DFT results

monoclinic CeCl2F (C2/c) / r2SCAN meta-GGA / volume 23 Å³/atom
cubic Li6AlMoO7F (F-43m) / r2SCAN meta-GGA / density 3.97 g/cm³ / energy above competing phases 225 meV/atom / cohesive energy 4.81 eV/atom
orthorhombic Na4BaO3 (Imm2) / HSE06 hybrid DFT / volume 18 Å³/atom
ScPtAuIn (F-43m) / DFT (PBE) / volume 19 Å³/atom
Fe3VO6 (R3), gap: HSE06, wavelength: 589, thickness: 500 / an independent-particle absorption spectrum (r2SCAN+U, shifted to HSE06's gap) / theoretical height of the onset of absorption above the band gap 0.07 eV / spread of the onset of absorption between polarisations 0.00 eV / absorption coefficient at 589 nm 0.00 per μm / limiting solar efficiency of a film 500 nm thick 19.2 % / refractive index at 589 nm 2.97 / birefringence at 589 nm 0.106
CrWN2 (Cmcm) / r2SCAN meta-GGA / shear modulus 123.9 GPa / Young's modulus 323 GPa
cubic Na6TiI8 (Fm-3m) / r2SCAN meta-GGA / density 3.78 g/cm³ / energy above competing phases 10 meV/atom / cohesive energy 2.78 eV/atom
orthorhombic N3S4Br (Cmcm) / r2SCAN+D4 / density 2.50 g/cm³ / energy above competing phases 413 meV/atom
Nd3Ru4Os2P6 (I-4m2) / r2SCAN meta-GGA / volume 17 Å³/atom
tetragonal NbBO4 (I41/amd) / r2SCAN+U / volume 9 Å³/atom; vs measured: volume = 8.81 Å³/atom (diffraction)
monoclinic K2SnBr6 / r2SCAN meta-GGA / energy of formation -1.4 eV/atom; vs measured: formation enthalpy = -1214 kJ/mol, or -1.398 eV per atom (at 298 K, by solution calorimetry)
cubic ZrPtAs (F-43m), non-spin-polarized / r2SCAN meta-GGA / energy of formation -0.8 eV/atom
monoclinic Ag3F2 (C2/m) / HSE06 hybrid DFT / net moment 0.0 μB/atom
orthorhombic YPoCl (Pmmn) / r2SCAN+rVV10 / net moment 0.0 μB/atom
rhombohedral Sr2ZrGeO6 (R32) / HSE06 hybrid DFT / theoretical band gap 4.5 eV
rhombohedral Sr2Pt3O8 (R-3m) / r2SCAN meta-GGA / density 7.93 g/cm³ / energy above competing phases -15 meV/atom / cohesive energy 4.83 eV/atom
rhombohedral Cs3Rb2CuSb2 (R-3m) / HSE06 hybrid DFT / theoretical least direct gap 2.07 eV
orthorhombic BaNd2NiO5 (Immm) / r2SCAN+rVV10 / shear modulus 65 GPa / Young's modulus 168 GPa
ZrBH (Cmcm) / DFT (PBE) / shear modulus 120 GPa / Young's modulus 292 GPa
MnCrO3 (P-1), transition: Néel / r2SCAN fit to orders, mean field / mean-field Néel temperature by the fit to orders 308 K
orthorhombic CuW3Se6 (Cmc21) / r2SCAN meta-GGA / volume 20 Å³/atom
tetragonal LiYO2 (I41/amd) / DFT (PBE) / density 4.08 g/cm³ / energy above competing phases 27 meV/atom / cohesive energy 5.92 eV/atom; vs measured: LiYO2 (phase not stated): density = 4.12 g/cm³
orthorhombic SmNiO3 (Pnma) / r2SCAN+U / density 7.80 g/cm³ / energy above competing phases -32 meV/atom
wurtz-stannite Li2CdSnS4 / an optimally tuned hybrid (PBE-based, with a spin-orbit correction) / theoretical excess of the least direct gap over the band gap, by the optimally tuned hybrid 0.00 eV